MACE-MPA-0 (machine-learned potential) run on BN (P6₃/mmc, no. 194) finished: V/N = 5.4 Å³/atom [experiment: BN (F-43m): volume 5.91 Å³/atom (diffraction)]
GGA-PBEsol run on NiGaAs (F4̄3m, no. 216), with the lattice vectors of NiSiAs finished: density of electronic states g(E) within roughly 0.2 eV on either side of the Fermi level = 0.316 states/eV per atom, mean Fermi speed = 6.955 10⁵ m/s, max. atomic spin moment m_s = 0.000 μ_B
GGA-PBEsol run on MoW4Ge3Si7 (Cm) finished: formation energy per atom = -0.34 eV atom⁻¹
rev-vdW-DF2 run on NbWS₃Se (P3m1, no. 156) finished: lattice parameter a = 3.280 Å, unit cell dimension c = 12.37 Å, ρ = 6.513 g/cc, ⟨d_NN⟩ = 2.467 Å
GGA-PBEsol run on Sc₂GeSiO₇ (Cm, no. 8) finished: directionally averaged hole effective mass (harmonic mean) = 3.024 mₑ
r2SCAN meta-GGA run on Na6TiCrO7 (Pc) finished: max. atomic spin moment m_s = 1.810 μ_B
optB88-vdW run on Ru₅Pt₃ (P6̄m2, no. 187), (0001)-plane biaxial strain: +2.4%, cell clamped out of plane finished: density of electronic states g(E) within roughly 0.2 eV on either side of the Fermi level = 1.207 states/eV per atom
PET-MAD-S 1.6 (machine-learned potential) run on NaBe₂BO₃F₂ (R32, no. 155), pressure: 5 GPa finished: V/N = 8.6 Å³/atom [experiment: NaBe2BO3F2 (C2) at ambient pressure: volume 10.66 Å³/atom (diffraction)]
GGA-PBE run on PbSrSn₂O₆ (P4/mmm, no. 123) finished: CBM effective mass = 0.21 mₑ
HSE06@PBE run on BePbSSe (P3m1, no. 156) finished: theoretical bandgap = 0.95 eV
PET-MAD-S 1.6 (machine-learned potential) run on Sn₄NF₄Cl (Cm, no. 8) (remark: doubtful: it includes the strain energy of another functional's geometry) finished: formation energy per atom = -1.50 eV atom⁻¹
GGA-PBE run on Mg₂SnBr₆, 2D form, biaxial strain ε_∥ = +1.5% finished: ionization potential = 6.52 eV
HSE06@PBE run on CdZn₃O₄ (P3m1, no. 156) finished: theoretical bandgap = 1.73 eV [experiment: CdZn3O4 (alloy, P63mc): band gap 2.46 eV (film, near-band-edge luminescence)]
PET-MAD-S 1.6 (machine-learned potential) run on Ti2SiGe (C2/m), +2.4% biaxial strain in the (001) plane, other dimensions held finished: frequency of the lowest Γ-point optical mode (negative values denote imaginary frequencies) = 49.60 cm^-1
GGA-PBE run on Ti₂CoAl (P4/mmm, no. 123) finished: density of electronic states g(E) within roughly 0.2 eV on either side of the Fermi level = 1.154 states/eV per atom, mean Fermi speed = 1.913 10⁵ m/s, spin polarisation in the vicinity of the Fermi level = 10.10 %, max. atomic spin moment m_s = 0.374 μ_B, intraband plasma frequency ω_p (isotropic average) = 3.499 eV, intraband plasma frequency ω_p (E ∥ ab) = 3.433 eV
PET-OMat-S (machine-learned potential) run on PtPdSi₂ (Pmn2₁, no. 31), (001) plane strained biaxially by -1% finished: V/N = 15.1 Å³/atom
GGA-PBEsol run on HfGeSi2O8 (P2) finished: ΔE relative to the C222 configuration = -10.53 meV/atom
TPSS run on YLuSi₂O₇ (C2, no. 5), uniaxial strain ∥ [001]: -1.6% finished: directionally averaged hole effective mass (harmonic mean) = 2.267 mₑ, strain energy = 2.222 meV/atom, σ (uniaxial, tension positive) = -1.986 GPa
r2SCAN meta-GGA run on In2GeSiO7 (Cm) finished: lattice parameter a = 6.656 Å, lattice parameter b = 8.746 Å, unit cell dimension c = 4.838 Å, ρ = 5.341 g/cc, ⟨d_NN⟩ = 1.757 Å
GGA-PBEsol run on Ge5Si9 (R3m), +1% biaxial strain in the (10-10) plane finished: strain energy = 2.316 meV/atom, average in-plane stress (tensile positive) = 1.783 GPa
r2SCAN meta-GGA run on TaWS₄ (P6̄m2, no. 187), (0001) plane strained biaxially by -1% finished: density of electronic states g(E) within roughly 0.2 eV on either side of the Fermi level = 0.370 states/eV per atom
PET-MAD-S 1.6 (machine-learned potential) run on GeSi4C5 (P3m1) finished: V/N = 10.7 Å³/atom
HSE06@PBE run on Mo₄S₃Se₂Te₃ (Pm, no. 6), (001) plane strained biaxially by +3% (remark: doubtful: the step to a band edge, which was taken from another method's bands, may not hold here) finished: theoretical bandgap = 0.82 eV
PET-OMat-S (machine-learned potential) run on ZnSiN₂ (P3m1, no. 156) finished: V/N = 10.8 Å³/atom
GGA-PBEsol run on Y₂CrCoO₆ (P6̄m2, no. 187) finished: density of electronic states g(E) within roughly 0.2 eV on either side of the Fermi level = 0.635 states/eV per atom, spin polarisation in the vicinity of the Fermi level = -5.58 %, max. atomic spin moment m_s = 2.232 μ_B
PET-OMAD-S (machine-learned potential) run on CuAu-ordered Ga2PAs (P-4m2), +2% biaxial strain in the (100) plane finished: V/N = 22.0 Å³/atom
DFT-LDA run on In₃Al₂As₅ (Cm, no. 8) (remark: doubtful: it includes the strain energy of another functional's geometry) finished: formation energy per atom = -0.31 eV atom⁻¹
GGA-PBE run on Mg₄SnGe (P4/mmm, no. 123) finished: formation energy per atom = -0.20 eV atom⁻¹
MACE-MPA-0 (machine-learned potential) run on LaAgSTe (P21/c) finished: bulk modulus B_0 = 54 GPa
GGA-PBEsol run on FeAlO₃ (R32, no. 155), pressure: 6 GPa finished: V/N = 8.9 Å³/atom [experiment: FeAlO3 (Pna21) at ambient pressure: volume 9.85 Å³/atom (298 K, diffraction)]
GGA-PBEsol run on Ru₄RhCo₃ (Pmm2, no. 25) finished: lattice parameter a = 2.635 Å, lattice parameter b = 4.114 Å, unit cell dimension c = 9.024 Å, ρ = 11.61 g/cc, ⟨d_NN⟩ = 2.542 Å, shortest Co–neighbor distance in the first coordination shell = 2.520 Å
GGA-PBEsol run on Pd₂Mg₃ (P3̄m1, no. 164), with the lattice vectors of Pd₂In₃ finished: ⟨d_NN⟩ = 2.717 Å, average distance from the Mg site to the atoms in its nearest-neighbour shell = 2.952 Å